Simulation summary

When TaVO5 (Pmm2) is calculated with r2SCAN, the volume is 13.0 Å³ per atom. In experiments on TaVO5 (Pnma), the volume is 16.19 Å³/atom (diffraction).
When Cs₂AgCoF₆ (Fm-3m) is calculated with MACE-MPA-0 (machine-learned potential), the volume is 18.0 Å³ per atom.
When ordered Sn₀.₅Ge₀.₅ (P6₃mc) is calculated with SevenNet-0 (machine-learned potential), the volume is 30.0 Å³ per atom.
We ran PBE on Ta₂O₅ (I4/mmm) and found that its volume is 19.3 Å³ per atom. In experiments on Ta2O5 (Pmmm), the volume is 12.73 Å³/atom (diffraction).
We ran HSE03 on Cd₂BVO₆ (R3) and found that its calculated smallest direct gap is 3.784 eV.
We ran PET-OMat-S (machine-learned potential) on AgNiPI (R3m) (remark: without LO-TO splitting) and found that its top optical phonon is 349 cm⁻¹.
We ran PBE on Hf₅NiSb₃ (P6₃/mcm) and found that its lattice constant a is 8.564 Å and its lattice constant c is 5.735 Å. In the lab, it shows a = 8.469, c = 5.715 Å (Hf5Sn3Cu type).
When WAl₂ (Fm-3m) is calculated with revTPSS, the density of states within about 0.2 eV of the Fermi level is 1.125 states/eV per atom and the mean Fermi velocity is 3.850 10⁵ m/s.
When AuGaO2 (P3m1) is calculated with LDA (remark: doubtful), the density of states within about 0.2 eV of the Fermi level is 0.342 states/eV per atom.
We ran MACE-MPA-0+D3(BJ) (machine-learned potential) on SiSSe (P3m1) and found that its bulk modulus is 48 GPa.
When LaYNi₁₀ (Pmmm) is calculated with PBE, the energy of formation is -0.30 eV per atom.
When Ti₃LaB (Pm-3m) (using the Sc₃LaB cell parameters) is calculated with PBE, the density of states within about 0.2 eV of the Fermi level is 2.035 states/eV per atom.
When YGa₂Al₃N₆ (P3m1) is calculated with MACE-MPA-0 (machine-learned potential) (remark: without LO-TO splitting), the top optical phonon is 765 cm⁻¹.
We ran PBE on CaBeS₄ (P2₁/c) and found that its volume is 18.7 Å³ per atom.
When WAl₄ (Cm) (uniaxial strain ε = -0.5% along [001]) is calculated with PET-OMAD-S (machine-learned potential), the volume is 15.8 Å³ per atom.
We ran PBEsol on Y₄Ga₃BN₈ (Pm) (remark: doubtful: it includes the strain energy of another functional's geometry) and found that its energy of formation is -1.08 eV per atom.